Simulation summary

| formula | symmetry | system | functional | remark | result | experiment |
|---|---|---|---|---|---|---|
| LuScCF₂ | C2/m | - | r2SCAN+SOC | doubtful | hole conductivity effective mass (directional harmonic mean) 0.882 m0 | - |
| Mn-Pd-Ni compound Mn₄Pd₃Ni | P4/mmm | - | DFT (PBEsol) | - | atomic volume 13.8 Å3/atom | - |
| Cs₃BrCl₂ | Cmcm | - | DFT (PBEsol) | - | formation enthalpy -1.96 eV per atom | - |
| lead mercury zinc selenide (PbHg₂ZnSe₄) | Pm | - | BEEF-vdW | - | formation enthalpy -0.27 eV per atom | - |
| HfSeH₂ | Pmn2₁ | +2% uniaxial strain along [100] | PET-OMAD-S (machine-learned potential) | - | wavenumber of the lowest-lying optical phonon at the Brillouin zone centre (negative if imaginary) 95.19 cm^-1 | - |
| GaAl2N3 | P3m1 | - | HSE06+BSE | - | BSE refractive index at 589 nm 2.293 | GaAl2N3 (alloy, P63mc): refractive index = 2.176 (film, in the basal plane, prism coupling at 632.8 nm) |
| Mg-Ir compound MgIr₃ | Imm2 | - | SCAN | - | atomic volume 13.8 Å3/atom | - |
| Sr-Pt-Hg compound SrPt₂Hg₃ | P6/mmm | - | DFT (PBEsol) | - | electronic density of states near the Fermi level (within about 0.2 eV) 0.408 states/eV per atom; G_Hill 27.03 GPa; Young's modulus E in the Hill approximation 73.99 GPa; stiffness matrix element C11 106.9 GPa; stiffness matrix element C12 67.16 GPa; stiffness matrix element C13 94.13 GPa | - |
| zinc cyanamide (ZnCN₂) | I4̄m2 | - | DFT (r2SCAN) | without LO-TO splitting | top zone-centre optical mode 2103 cm^-1 | - |
| Sc-Pt-Cd compound ScPt₂Cd | Fmmm | - | optB86b-vdW | - | electronic density of states near the Fermi level (within about 0.4 eV) 0.370 states/eV per atom | - |
| rubidium mercury selenide (Rb₂HgSe₂) | I4/mmm | - | DFT (PBEsol) | - | stiffness matrix element C13 4.32 GPa; stiffness matrix element C33 32.64 GPa; stiffness matrix element C44 0.48 GPa; ν_VRH 0.368 | - |
| B2 RhAl | Pm-3m | +2% uniaxial strain along [110] | DFT (PBEsol) | - | atomic volume 13.3 Å3/atom | - |